Calculated properties

[PET-MAD-S 1.6 (machine-learned potential)] LaIrPb3 in I4mm: frequency of the lowest Γ-point optical mode (negative values denote imaginary frequencies) = 39.78 cm^-1
[WC] ordered Ta0.5Nb1.5CN in Pmm2, +1.5% equibiaxial strain in (001): calculated electronic band gap = 0.00 eV
[DFT-r2SCAN] PtCuAl4 in Cmmm, P = 12 GPa: a-axis length = 5.605 angstrom, unit-cell edge length b = 8.123 angstrom, unit-cell parameter c = 4.053 angstrom, ρ = 6.598 g cm⁻³, average nearest-neighbor distance = 2.449 angstrom, shortest Pt–neighbor distance in the first coordination shell = 2.467 angstrom
[PET-OMat-S (machine-learned potential)] CaIn2Si2 in P4mm: volume = 28.5 Å^3/atom
[PBE+U] Ag2Ti8CrO19 in C2/m: volume = 12.1 Å^3/atom
[PBE+U] La3Fe5ZrO14 in P321: a-axis length = 8.349 angstrom, unit-cell parameter c = 5.303 angstrom
[DFT-PBEsol] TiMn2 Laves phase, -1% equibiaxial strain in (0001): volume = 12.0 Å^3/atom; vs experiment: unstrained TiMn2 (P63/mmc): volume 13.38 Å³/atom (diffraction)
[PBEsol+SOC] rock-salt HfN in Fm-3m: DOS near EF (about ±0.2 eV) = 0.308 states/eV per atom, average electron speed at the Fermi level = 10.62 10⁵ m/s
[DFT-PBE] Mg2Cu3Au in R-3m (remark: doubtful; without LO-TO splitting): highest Γ-point phonon frequency = 286 cm^-1
[MACE-MPA-0 (machine-learned potential)] lead scandium tantalum oxide in P4/mmm: volume = 13.8 Å^3/atom
[DFT-PBEsol] GeSi3O8 in C2, +1.6% biaxial strain in the (001) plane, other dimensions held: ΔE vs. the undeformed cell = 0.678 meV/atom, mean biaxial stress (tension positive) = 0.792 GPa
[DFT-PBEsol] InAl2N3 in Cm, +2% equibiaxial strain in (010): volume = 12.4 Å^3/atom
[r2SCAN+rVV10] 1T-TaS2 in P-3m1: DOS near EF (about ±0.2 eV) = 0.491 states/eV per atom, average electron speed at the Fermi level = 5.438 10⁵ m/s
[vdW-DF-cx] K2ClBr in R-3m, +3% uniaxial strain along [11-20], other dimensions held (remark: without LO-TO splitting): highest Γ-point phonon frequency = 145 cm^-1
[PET-OMat-S (machine-learned potential)] Pd2Ni2SiGe3 in Pm, +3% biaxial strain in the (001) plane: volume = 15.2 Å^3/atom
[DFT-PBEsol] CuGa5S8 in P-42m (remark: without LO-TO splitting): highest Γ-point phonon frequency = 395 cm^-1
[DFT-PBE] perovskite-type YRh3B: volume = 14.8 Å^3/atom; vs experiment: volume 14.44 Å³/atom (diffraction)
[PW91] WTiMoS6, isolated sheet, uniaxial strain of -0.5% in the sheet plane, transverse to the shortest primitive vector: CBM depth below vacuum = 5.86 eV
[PBE+D3(BJ)] hexagonal mercury oxide: volume = 17.3 Å^3/atom; vs experiment: HgO (Imm2): volume 16.13 Å³/atom (diffraction)
[AM05] AgAl in R-3m: c-axis resistivity–mean free path product = 11.98 10⁻¹⁶ Ω m²
[MACE-MPA-0 (machine-learned potential)] Sr3ZrTiO7 in I4mm (remark: without LO-TO splitting): highest Γ-point phonon frequency = 707 cm^-1
[HSE06@PBE] Cs3BiSbI9 in P3m1: calculated electronic band gap = 2.31 eV
[SevenNet-l3i5 (machine-learned potential)] Li2BC2 in I4/mmm: bulk modulus = 88 GPa
[DFT-PBEsol] fluorite ruthenium oxide: ρ = 8.136 g cm⁻³, average nearest-neighbor distance = 2.066 angstrom, a-axis length = 4.772 angstrom, d_min(Ru–any atom) = 2.066 angstrom; vs experiment: RuO2 (tetragonal, P42/mnm): density 6970 kg/m³ (298 K)
[DFT-PBE] WMoO6, sheet, +2.4% biaxial strain in its plane (remark: doubtful): electron work function = 7.86 eV
[DFT-PBEsol] LaRu3Si2 in P6/mmm, P = 12 GPa: volume = 15.4 Å^3/atom; vs experiment: LaRu3Si2 (P63/m) at ambient pressure: volume 16.55 Å³/atom (diffraction)
[DFT (LDA)] VNbTe4 in P-6m2: calculated electronic band gap = 0.00 eV
[MACE-MPA-0 (machine-learned potential)] TiNb4VN6 in P3m1: frequency of the lowest Γ-point optical mode (negative values denote imaginary frequencies) = 30.26 cm^-1
[DFT-PBE] TiTa3NbC5 in Imm2, +1.5% uniaxial strain along [001], other dimensions held: average nearest-neighbor distance = 2.220 angstrom, shortest Ta–neighbor distance in the first coordination shell = 2.222 angstrom, maximum distance from Ta to its first-shell neighbors = 2.259 angstrom
[DFT-PBE] Ta7Cr3B8 in P6/mmm: a-axis length = 8.391 angstrom, unit-cell parameter c = 3.263 angstrom
[PET-MAD-S 1.6 (machine-learned potential)] ordered In0.5GaAl0.5Se3 in R3, ε_[0001] = -3%, uniaxial: volume = 22.0 Å^3/atom
[DFT-PBE] breithauptite (nickel monoantimonide) in P63/mmc: DOS near EF (about ±0.2 eV) = 0.511 states/eV per atom, average electron speed at the Fermi level = 6.655 10⁵ m/s